DFT results

With DFT-PBE, we obtain for the I_Se defect (site 2 of 3) in Zn2SeTe [P3m1, No. 156] (sublattice concentration 1/9) an a-axis length of 4.262 angstrom, a lattice parameter c of 20.89 angstrom, a ⟨dNN⟩ (dopant site, 4-fold coordination) of 2.929 angstrom and a per-atom volume change ΔV/V0 of 3.137 %.

With DFT-PBEsol, we obtain for the Cl_Se defect (6-fold site) in TiGd4O4Se4 [C2/m, No. 12] (with 12.5% chlorine) an a-axis length of 15.68 angstrom, a lattice parameter b of 3.732 angstrom, a lattice parameter c of 9.597 angstrom, a ⟨dNN⟩ (dopant site, 6-fold coordination) of 3.127 angstrom and a per-atom volume change ΔV/V0 of -0.319 %.

With DFT-r2SCAN, we obtain for GeSi2C2Sn [P3m1, No. 156] an a-axis length of 3.500 angstrom and a lattice parameter c of 8.799 angstrom.

Calculations on Sn substituting for Zn in Zn2Al5 [C2/m] (under +1.5% of biaxial strain in the (001) plane ({311} on the underlying cubic axes), 1 in 10) with DFT-PBE yield an a-axis length of 9.590 angstrom, a lattice parameter b of 2.925 angstrom, a lattice parameter c of 8.365 angstrom, a ⟨dNN⟩ (dopant site, 12-fold coordination) of 2.976 angstrom and a per-atom volume change ΔV/V0 of 0.697 %.

Calculations on Sn2GeSiO8 [Cmm2] with DFT-PBEsol yield an a-axis length of 6.407 angstrom, a lattice parameter b of 6.422 angstrom, a lattice parameter c of 6.027 angstrom, a D_calc of 6.241 g/cm³, a mean nearest-neighbor separation of 1.874 angstrom and a shortest interatomic contact of 1.803 angstrom.

Calculations on Sn2La [Cmmm, No. 65] with DFT-PBEsol yield an a-axis length of 4.539 angstrom, a lattice parameter b of 15.62 angstrom, a lattice parameter c of 4.703 angstrom, a D_calc of 7.497 g/cm³, a mean nearest-neighbor separation of 3.207 angstrom and a shortest interatomic contact of 3.145 angstrom.

Calculations on the Mo_Re defect in Re2Ta [I4/mmm, No. 139] (sublattice concentration 1/18) with DFT-PBEsol yield an a-axis length of 3.148 angstrom, a lattice parameter c of 9.421 angstrom, a ⟨dNN⟩ (dopant site, 8-fold coordination) of 2.729 angstrom and a per-atom volume change ΔV/V0 of 0.137 %.

Calculations on PbAu2P2 [Cmcm, No. 63] with DFT-PBE yield an a-axis length of 3.304 angstrom, a lattice parameter b of 11.59 angstrom, a lattice parameter c of 11.39 angstrom, a D_calc of 10.10 g/cm³, a mean nearest-neighbor separation of 2.429 angstrom and an average distance between Pb and its 9 nearest neighbours of 3.263 angstrom. Experiment gives it a = 3.236, b = 11.371, c = 11.218 Å (X-ray diffraction, on the paper's own axes).

Calculations on a (10-10) film of TiS (about 8 Å thick) with DFT-PBE yield an a-axis length of 3.257 angstrom, a lattice parameter b of 6.468 angstrom, a mean nearest-neighbor separation of 2.399 angstrom and a vertical distance between the top and bottom atoms of 7.542 angstrom.

Calculations on the Sb_S defect (site 4 of 5) in Mo2W2S5Se3 [P3m1, No. 156] (sublattice concentration 1/15) with r2SCAN+D3(BJ) yield an a-axis length of 3.231 angstrom, a lattice parameter c of 25.41 angstrom, a ⟨dNN⟩ (dopant site, 3-fold coordination) of 2.741 angstrom and a per-atom volume change ΔV/V0 of 1.575 %.

Calculations on Ga6P2As3Sb [P3m1, No. 156] with DFT-PBEsol yield an a-axis length of 3.988 angstrom and a lattice parameter c of 19.80 angstrom.

With DFT-PBE, we obtain for lithium thiogallate [R3m, No. 160] an a-axis length of 3.824 angstrom and a lattice parameter c of 19.45 angstrom.

With DFT-PBEsol, we obtain for magnesium gallate [R3m, No. 160] an a-axis length of 5.898 angstrom, a lattice parameter c of 14.39 angstrom, a D_calc of 5.232 g/cm³, a mean nearest-neighbor separation of 1.936 angstrom and an average distance between Mg and its 4 nearest neighbours of 1.995 angstrom. In the lab, MgGa2O4 (spinel, Fd-3m) shows a density of 5.298 g/cm³ (X-ray density).

With DFT-PBEsol, we obtain for the Cd_Al defect (site 2 of 2) in AlInN2 [P3m1, No. 156] (sublattice concentration 1/8) an a-axis length of 3.348 angstrom, a lattice parameter c of 10.88 angstrom, a ⟨dNN⟩ (dopant site, 4-fold coordination) of 2.211 angstrom and a per-atom volume change ΔV/V0 of 2.239 %.

With DFT-PBE, we obtain for the F_O defect in cuprous oxide [Pn-3m, No. 224] (with 12.5% fluorine) an a-axis length of 4.353 angstrom, a ⟨dNN⟩ (dopant site, 4-fold coordination) of 2.044 angstrom and a per-atom volume change ΔV/V0 of 3.191 %.

With PBE+D3(BJ), we obtain for WMo3S7Se [P3m1] an a-axis length of 3.165 angstrom and a lattice parameter c of 24.37 angstrom.

With DFT-r2SCAN, we obtain for MgTe [Fm-3m] an a-axis length of 5.944 angstrom, a D_calc of 4.804 g/cm³, a mean nearest-neighbor separation of 2.972 angstrom and a shortest interatomic contact of 2.972 angstrom. In the lab, MgTe (wurtzite, P63mc) shows a density of 3.85 g/cm³.

Calculations on Sn4Cu [Ccce, No. 68] with DFT-PBEsol yield an a-axis length of 6.281 angstrom, a lattice parameter b of 11.80 angstrom, a lattice parameter c of 6.271 angstrom, a D_calc of 7.693 g/cm³, a mean nearest-neighbor separation of 2.752 angstrom and a shortest interatomic contact of 2.752 angstrom.

Calculations on the Na_Ca defect in cesium calcium hydride [R-3m, No. 166] (ε_biaxial = -1%, strain plane (111) in the ordered-cell basis, doping level 1/7) with DFT (LDA) yield an a-axis length of 6.256 angstrom, a lattice parameter c of 7.769 angstrom, a ⟨dNN⟩ (dopant site, 6-fold coordination) of 2.266 angstrom and a per-atom volume change ΔV/V0 of -0.140 %.

Calculations on SrGeMoO6 [P312, No. 149] with DFT-PBE yield an a-axis length of 5.151 angstrom, a lattice parameter c of 5.405 angstrom, a D_calc of 4.709 g/cm³, a mean nearest-neighbor separation of 1.996 angstrom and a shortest interatomic contact of 1.924 angstrom.

With DFT-PBE, we obtain for Bi substituting for Cu in Ba2CuO2Te [P4/mmm] (1 in 4) an a-axis length of 4.325 angstrom, a lattice parameter c of 7.648 angstrom, a ⟨dNN⟩ (dopant site, 4-fold coordination) of 2.361 angstrom and a per-atom volume change ΔV/V0 of 3.842 %.

With DFT-PBE, we obtain for the Pt_Co defect in CaF2-type cobalt disilicide (sublattice concentration 1/8) an a-axis length of 5.412 angstrom, a ⟨dNN⟩ (dopant site, 8-fold coordination) of 2.475 angstrom and a per-atom volume change ΔV/V0 of 2.992 %.

Calculations on the S_Se defect (site 2 of 3) in Pt2SnSe6 [P-3m1, No. 164] (sublattice concentration 1/24) with PBE+D3(BJ) yield an a-axis length of 3.789 angstrom, a lattice parameter c of 15.60 angstrom, a ⟨dNN⟩ (dopant site, 3-fold coordination) of 2.612 angstrom and a per-atom volume change ΔV/V0 of -0.394 %.

With DFT-PBE, we obtain for Cd2YZn5O8 [P1] (far pair) an a-axis length of 6.503 angstrom, a lattice parameter b of 6.862 angstrom, a lattice parameter c of 10.69 angstrom and a closest separation of the Y atom pair of 5.761 angstrom.